DFT results

SnGe4Si7 in P3m1 was studied in optB86b-vdW, where its V/N equals 22.5 Å³/atom.
Within HSE06+D3, ordered ZrS0.2Se1.8 in P3m1, #156 is found to have a V/N of 25.7 Å³/atom.
Within r²SCAN, HfV2Ta6C6 in Immm is found to have a V/N of 12.6 Å³/atom.
In2BiS in R-3m, #166 was studied in r²SCAN, where its V/N equals 26.5 Å³/atom.
La4AgS7 in C2/m was studied in SevenNet-0 (machine-learned potential), where its V/N equals 25.1 Å³/atom.
modified-fluorite RuO2 was studied in r²SCAN, where its V/N equals 9.5 Å³/atom. Measurements on RuO2 (P42/mnm) find a volume of 10.45 Å³/atom (diffraction).
Within PBEsol, CuInOTe in P4/nmm is found to have a V/N of 17.8 Å³/atom.
Within PET-OMAD-S+D3(BJ) (machine-learned potential), C9H7N5 in P-1, #2 is found to have a V/N of 9.7 Å³/atom. In the lab, C9H7N5 (P-1) shows a volume of 10.68 Å³/atom (293 K, diffraction).